Simulation summary

AM05 gives LaNi2As2 (lanthanum nickel arsenide) (No. 164) a computed electronic band gap of 0.00 eV.
In experiments on unstrained InN (P63mc), the thermal conductivity is 120 W/(m K) (295 K). In experiments on unstrained InN (wurtzite, P63mc), the thermal conductivity is 1 W/(cm K) (300 K). GGA-PBEsol predicts that cubic indium nitride (-1.2% biaxial strain parallel to (001)) has a softest optical mode frequency at q = 0 (negative if unstable) of 452.7 cm⁻¹, a directionally averaged lattice thermal conductivity κL at 300 K of 117.4 W/m-K, an in-plane (⊥ c) lattice thermal conductivity at 300 K of 114.2 W/m-K, a c-axis phonon thermal conductivity κph at T = 300 K of 123.7 W/m-K and an isotopically pure lattice thermal conductivity κ_pure at 300 K, averaged over x, y and z of 118.8 W/m-K.
r²SCAN gives GaAl3N4 (P3m1) (+1.2% uniaxial strain along [0001]) a mean transverse strain ε_trans of -0.221 %.
HSE12s predicts that the Zr-Al compound ZrAl (No. 62) has a near-Fermi-level density of states (DOS, window half-width ≈ 0.2 eV) of 0.350 states/eV per atom.